{"compound": "AgNb3O8", "space_group": "C2/c", "method": "PBEsol", "volume [Å³/atom]": 12, "experiment": "AgNb3O8 (Ibam): volume 11.16 Å³/atom (diffraction)"}
{"compound": "La3N2S", "space_group": "C2/m, monoclinic", "method": "PBEsol", "volume [Å³/atom]": 20}
{"compound": "A15 Mo3Sn", "space_group": "Pm-3n", "method": "SG4", "volume [Å³/atom]": 16}
{"compound": "Sr2PtTeO6", "space_group": "C2/m, monoclinic", "method": "PET-OMAD-S (machine-learned potential)", "volume [Å³/atom]": 14}
{"compound": "TiPt2Se6 (titanium platinum selenide)", "space_group": "P-3m1, trigonal", "system": "at 8 GPa", "method": "rVV10", "volume [Å³/atom]": 20}
{"compound": "Ba2SSe", "space_group": "R-3m, rhombohedral", "method": "PBEsol+D3(BJ)", "volume [Å³/atom]": 32}
{"compound": "InGa2P3 (indium gallium phosphide)", "space_group": "I-4m2, tetragonal", "system": "+1.2% (001) biaxial strain", "method": "PET-OMat-S (machine-learned potential)", "volume [Å³/atom]": 23}
{"compound": "TiMo2AlN4 (titanium molybdenum aluminum nitride)", "space_group": "P3m1, trigonal", "method": "PBEsol", "volume [Å³/atom]": 11}
{"compound": "Ti2MoNi", "space_group": "P4/mmm", "method": "PBEsol", "volume [Å³/atom]": 14}
{"compound": "SnBr2I2", "space_group": "C2/c", "method": "SevenNet-0+D3(BJ) (machine-learned potential)", "volume [Å³/atom]": 40}
{"compound": "AgInTeSe", "space_group": "I212121, orthorhombic", "method": "WC", "volume [Å³/atom]": 31}
{"compound": "KLi3O2 (potassium lithium oxide)", "space_group": "Pn-3m, cubic", "method": "MACE-MPA-0 (machine-learned potential)", "volume [Å³/atom]": 13}
{"compound": "NbPt2S2Se4", "space_group": "P3m1, trigonal", "method": "rVV10", "volume [Å³/atom]": 22}
{"compound": "LiBaBO3", "space_group": "C2/m, monoclinic", "method": "OFR2", "volume [Å³/atom]": 12, "experiment": "LiBaBO3 (P21/c): volume 12.51 Å³/atom (diffraction)"}
{"compound": "GaAl3N4 (gallium aluminum nitride)", "space_group": "Pmn21, orthorhombic", "method": "BEEF-vdW", "volume [Å³/atom]": 11}
{"compound": "Mg2CaBN3", "space_group": "P63/mmc, hexagonal", "method": "HSE12", "volume [Å³/atom]": 14}
{"compound": "Ge2Sn", "space_group": "I41/amd, tetragonal", "method": "PBEsol", "volume [Å³/atom]": 27}
{"compound": "GaN (gallium nitride)", "method": "Stillinger-Weber (force field)", "volume [Å³/atom]": 11, "experiment": "volume 11.52 Å³/atom (diffraction)"}
{"compound": "wurtzite CdS", "space_group": "P63mc", "system": "+1% uniaxial strain along [1-100]", "method": "r²SCAN", "volume [Å³/atom]": 26, "experiment": "unstrained CdS (P63mc): volume 25.12 Å³/atom (diffraction)"}
{"compound": "PtFe2Pd", "space_group": "P4/mmm", "method": "r²SCAN", "volume [Å³/atom]": 14}
{"compound": "Ce2N2Se", "space_group": "P-3m1, trigonal", "system": "-3% (0001) biaxial strain", "method": "r²SCAN", "volume [Å³/atom]": 18}
{"compound": "Ta2NiSi2 (tantalum nickel silicide)", "space_group": "Immm, orthorhombic", "method": "r²SCAN", "volume [Å³/atom]": 14}
{"compound": "Ti-Ru-Pt-Al compound TiRu2PtAl2", "space_group": "Cmmm, orthorhombic", "method": "PBEsol", "volume [Å³/atom]": 14}
{"compound": "SrPbO3 (strontium lead oxide)", "space_group": "C2/m, monoclinic", "method": "r²SCAN", "volume [Å³/atom]": 16, "experiment": "SrPbO3 (Pnma): volume 14.54 Å³/atom (diffraction)"}
{"compound": "BaCd3S4 (barium cadmium sulfide)", "space_group": "P4/mmm, tetragonal", "system": "at 2 GPa", "method": "HSE06", "volume [Å³/atom]": 23}
{"compound": "N", "space_group": "P42/mnm, tetragonal", "method": "r2SCAN+D3(BJ)", "remark": "doubtful: two programs disagree under rVV10", "volume [Å³/atom]": 21}
{"compound": "Ti3WAl4", "space_group": "C2/m", "method": "r2SCAN+SOC", "volume [Å³/atom]": 16}
{"compound": "BaSrCoPdN", "space_group": "Imma, orthorhombic", "method": "SevenNet-0 (machine-learned potential)", "volume [Å³/atom]": 22}
{"compound": "TaIrPtAl", "space_group": "R3m", "method": "HISS", "remark": "doubtful: it relaxed to a cell whose proportions differ from the given one's by over 8%", "volume [Å³/atom]": 15}
{"compound": "MgYGaGe2", "space_group": "P3m1", "method": "r²SCAN", "volume [Å³/atom]": 22}
{"compound": "Na2Rb2SSe", "space_group": "P4mm, tetragonal", "method": "PET-OMat-S (machine-learned potential)", "volume [Å³/atom]": 34}
{"compound": "PtIr2", "space_group": "P-3m1", "method": "optB88-vdW", "volume [Å³/atom]": 15}